Calculated properties

Q: What does HSE06@PBE give for theta-Al2O3 (100) (5.7 Å thin film)?
A: The electron affinity (EA) is 2.26 eV.
Experiment gives Al2O3 (amorphous) an electron affinity of 3 eV.

Task: estimate the HSE06@PBE result for a sheet of YBiI6 [R3] (2 layers).
Answer: valence band maximum below the vacuum level 7.05 eV

Task: estimate the MS2 result for PdNiGe [P4/nmm].
Answer: density of states within about 0.4 eV of the Fermi energy 0.202 states/eV per atom

Q: What does PBEsol give for ordered CdS0.5Se0.5 [No. 160]?
A: The ΔHf is -0.60 eV atom⁻¹.

Q: What does r2SCAN give for a P-on-S substitution (site 1 of 3) in mohite (Cu2S3Sn) (P doping level: 16.7%)?
A: The theoretical widest DOS gap near the Fermi level EF is 0.379 eV and the theoretical highest occupied to lowest unoccupied eigenvalue gap is 0.000 eV.

Q: What does PBEsol give for a neutral Sb vacancy in a sheet of BiSbSe2Te (vs. pure elements, 20 atoms/cell)?
A: The E_form is 2.51 eV.

Q: What does HSE06@PBE give for a two-dimensional crystal of 4H-GaSe (1L)?
A: The theoretical band gap is 2.85 eV.
As measured, GaSe (P63mc) has a band gap of 3.5 eV (film, 1 layer, 77 K, scanning tunnelling spectroscopy).

Q: What does r²SCAN+D3(BJ) give for ordered Sb2Se0.5Te2.5 [No. 10]?
A: The unit-cell edge length a is 7.329 angstrom, the b is 4.236 angstrom and the cell parameter along the c axis is 10.60 angstrom.

Q: What does PBEsol give for Al3Ir (11-20) [No. 194] (4.3 Å thin film)?
A: The density of states within about 0.2 eV of the Fermi energy is 0.344 states/eV per atom.

Q: What does PW91 give for Ni3CuAuAg3Sn4 [P2/m] (remark: doubtful: it includes the strain energy of another functional's geometry)?
A: The E_mix (ref. Ni3Au2Ag3Sn4 and Ni3Cu2Ag3Sn4, both P2/m) is 12.03 meV per atom.

Task: estimate the PBE result for Mn3Sn (0001) [No. 194] (8.5 Å thin film).
Answer: density of states within about 0.2 eV of the Fermi energy 1.071 states/eV per atom, spin polarization ratio near the Fermi energy -5.69 % and largest on-site spin moment 2.668 Bohr magnetons

Task: estimate the r2SCAN result for the (001) surface of Ta2C [Fd-3m] (6.6 Å film).
Answer: E_vac − EF 4.15 eV

Task: estimate the r2SCAN result for a Cd-on-In substitution in phi-AgIn2 (Cd doping level: 25%).
Answer: density of states within about 0.4 eV of the Fermi energy 0.367 states/eV per atom

Q: What does TPSS give for a two-dimensional crystal of ordered InSe0.75S0.25 [No. 8] (1L) (remark: doubtful)?
A: The electron affinity (EA) is 4.26 eV.

Q: What does PBE give for CaMoO6Sr2 [No. 225] (remark: doubtful)?
A: The conduction-band effective mass is 0.88 m_0.

Task: estimate the r²SCAN+rVV10 result for Nb6PtAu [Pm-3].
Answer: density of states within about 0.4 eV of the Fermi energy 1.038 states/eV per atom, Hill shear modulus 85.06 GPa, modulus of elasticity (Hill average) 225.1 GPa, E_mix (ref. Nb3Au and Nb3Pt, both Pm-3n) -3.015 meV per atom, Poisson's ratio (Voigt–Reuss–Hill average) 0.323 and longitudinal sound speed in the polycrystalline material 5.395 km s⁻¹

Task: estimate the PBEsol result for a Ga-on-Al substitution in Al2CuRu [No. 123] (substitution level 1/16).
Answer: density of states within about 0.4 eV of the Fermi energy 0.303 states/eV per atom

Task: estimate the SevenNet-0 (machine-learned potential) result for fluorite-type CoSi2.
Answer: V/N 12.9 A^3/atom
Experimentally, CoSi2 (Fm-3m) has a volume of 12.87 Å³/atom (diffraction).

Q: What does PBEsol give for a two-dimensional crystal of HfS4Sn3Te4 (remark: doubtful)?
A: The E_mix (reference: HfSn3S8 and HfSn3Te8 sheets of the same type) is 5.130 meV per atom.

Task: estimate the PBE result for a vanadium-on-Mo substitution in MoN3W2 [No. 8] (substitution level 1/6).
Answer: density of states within about 0.4 eV of the Fermi energy 0.538 states/eV per atom

Task: estimate the rVV10 result for Ge2IrNiPd2 (010) [No. 11] (3.8 Å thin film) (remark: doubtful: it includes the strain energy of another functional's geometry).
Answer: surface energy σ 1.52 J/m^2

Q: What does PBEsol give for the (010) surface of Fe3Ni [Cmmm] (3.9 Å film)?
A: The mean nearest-neighbour distance is 2.389 angstrom, the height difference between the highest and lowest nuclei in the film is 1.930 angstrom and the separation of the closest pair of atoms is 2.329 angstrom.

Q: What does PBEsol give for a Ta-on-Hf substitution (next to 2 C and 4 N) in CHf2N [No. 2] (substitution level 1/16)?
A: The energy of substitution is 1.47 eV.

Task: estimate the PBE result for GaK3P2 (110) [No. 15] (7.3 Å thin film).
Answer: mean nearest-neighbour distance 2.696 angstrom, height difference between the highest and lowest nuclei in the film 4.733 angstrom and separation of the closest pair of atoms 2.160 angstrom

Q: What does LDA give for Cl2CsI [No. 166]?
A: The ΔHf is -1.62 eV atom⁻¹.
In experiments on it, the formation enthalpy is -511 kJ/mol (powder, reaction calorimetry with aqueous silver nitrate).

Q: What does PET-OMat-S (machine-learned potential) give for the neutral Se self-interstitial in ordered PtS0.4Se1.6 [No. 164] (vs. pure elements, 45 atoms/cell) (remark: doubtful: it includes the strain energy of another functional's geometry)?
A: The E_form is 3.16 eV.

Task: estimate the PET-MAD-S 1.6 (machine-learned potential) result for γ-SnF2 [P41212].
Answer: ΔHf -2.41 eV atom⁻¹
As measured, SnF2 (C2/c) has a formation enthalpy of -672.1 kJ/mol (at 298 K, by solution calorimetry).

Q: What does PBE give for the (110) surface of zinc-blende CuCl [F-43m] (13.1 Å film) (remark: doubtful: the cells may differ in a second way, such as a distortion that only some of them made, so their differences needn't come from the stated change)?
A: The theoretical Eg^dir is 0.973 eV.
Experimentally, bulk CuCl (F-43m) has a band gap of 3.4 eV (0 K).

Task: estimate the PBEsol result for a neutral Zr vacancy in ordered Zr0.5Ti0.5O2 [No. 88] (calculated in a cell of 24 atoms).
Answer: mean outward displacement of first-shell atoms from the defect site 0.230 angstrom and maximum change in position of a host atom 0.402 angstrom

Q: What does PBE give for BiCuSeTe (010) [No. 26] (13.1 Å thin film)?
A: The electron affinity (EA) is 4.49 eV.

Q: What does r²SCAN+SOC give for IrO4W [No. 109] (remark: doubtful)?
A: The density of states within about 0.4 eV of the Fermi energy is 0.438 states/eV per atom.

Task: estimate the PBE result for a two-dimensional crystal of BiS4SbSn (remark: doubtful).
Answer: valence band maximum below the vacuum level 5.86 eV